Computed values

mBEEF gives Y2RhPd(110) surface (Fm-3m) (4.8 Å film) a calculated band gap of 0.0 eV.

HSE03 gives Mn2SnF6(11-20) surface (P-31m) (8.3 Å film) a calculated band gap of 4.2 eV.

DFT-LDA gives RbK5As2(11-20) surface (P3m1) (11.5 Å film) (remark: doubtful: the gap is so narrow that the bands may be crossed or inverted) a calculated band gap of 0.0 eV.

GGA-PBEsol predicts that CoPtNi5(11-20) surface (R3m) (5.1 Å film) has a calculated band gap of 0.0 eV.

HSE06 hybrid DFT predicts that PtAg2(001) surface (P2/m) (12.3 Å film) has a calculated band gap of 0.0 eV.

HISS predicts that Nb5Mo4Fe (P4/mmm) has a calculated band gap of 0.0 eV.

HSE12 gives TiTaMo2 (Cmcm) a calculated band gap of 0.0 eV.

r2SCAN+SOC gives TaWN(100) surface (P4/nmm) (4.6 Å film) a calculated band gap of 0.0 eV.

r2SCAN+rVV10 predicts that LaRu2NiGa4(10-10) surface (R-3m) (3.6 Å film) has a calculated band gap of 0.0 eV.

As measured, bulk MgTiO3 (geikielite, R-3) has a band gap of 3.7 eV. HSE06 hybrid DFT predicts that lithium niobate-type MgTiO3(11-20) surface (10.1 Å film) has a calculated band gap of 4.6 eV.

GGA-PBEsol gives Sc4Rh3Cu (P4/mmm) a calculated band gap of 0.0 eV.

HSE06 hybrid DFT gives Cs2Tl3I5 (C2/m) a calculated band gap of 3.5 eV.

GGA-PBEsol predicts that RhInBi(110) surface (F-43m) (16.0 Å film) has a calculated band gap of 0.0 eV.

HSE06 hybrid DFT predicts that Ag2HgSiS4 (I-42m) has a calculated band gap of 1.4 eV.

HSE06 hybrid DFT gives an isolated sheet of Co3NiO8 (R-3m) (1 layer) (remark: doubtful) a calculated band gap of 2.6 eV.

HISS+SOC gives NaLi2Sb(110) surface (Fm-3m) (7.2 Å film) a calculated band gap of 1.0 eV.

DFT-LDA gives Cs2AgVS4(010) surface (Fddd) (7.0 Å film) a calculated band gap of 1.3 eV.

HSE06 hybrid DFT predicts that MgLaPdSi2(100) surface (I-4m2) (6.3 Å film) has a calculated band gap of 0.0 eV.

Experimentally, Ba3GeO (Pnma) has an optical gap of 0.58 eV (at an unstated temperature, by diffuse reflectance, on a polycrystal). HSE06 hybrid DFT predicts that inverse perovskite Ba3GeO(100) surface (Pnma) (3.8 Å film) has a calculated band gap of 0.2 eV.

GGA-PBEsol predicts that CaCu2Ge(10-10) surface (P6_3/mmc) (10.7 Å film) has a calculated band gap of 0.0 eV.

HSE03+SOC gives the (110) surface of HgTl (Pm-3m) (10.6 Å film) a calculated band gap of 0.0 eV.

r2SCAN+SOC predicts that PtSi2(110) surface (Pnnm) (12.3 Å film) has a calculated band gap of 0.0 eV.

HSEsol+SOC predicts that an isolated sheet of Hf2TaS3Se3 (R3) (1 layer) has a calculated band gap of 0.0 eV.

GGA-PBEsol predicts that FePt2(001) surface (I4/mmm) (17.0 Å film) has a calculated band gap of 0.0 eV.

HSE06 hybrid DFT gives HfZr3Ni6 (Cm) a calculated band gap of 0.0 eV.

GGA-PBEsol gives Fe7Si(100) surface (I4/mmm) (7.9 Å film) a calculated band gap of 0.0 eV.

HSE06 hybrid DFT gives the (110) surface of Cu2O3 (Fdd2) (14.9 Å film) a calculated band gap of 0.8 eV.

GGA-PBEsol predicts that Am2AsP (P4/mmm) has a calculated band gap of 0.0 eV.

GGA-PBEsol predicts that RuIr3(110) surface (P4/mmm) (3.8 Å film) has a calculated band gap of 0.0 eV.

HSE06 hybrid DFT gives the (11-20) surface of La2Zr3Zn2 (R3m) (10.2 Å film) a calculated band gap of 0.0 eV.

HISS predicts that RbLi2BiCl6 (R-3) has a calculated band gap of 5.2 eV.

Measurements on PtTe (R-3m) find a band gap of 0 eV (a metal, no gap). SG4 predicts that PtTe (R-3m) has a calculated band gap of 0.0 eV.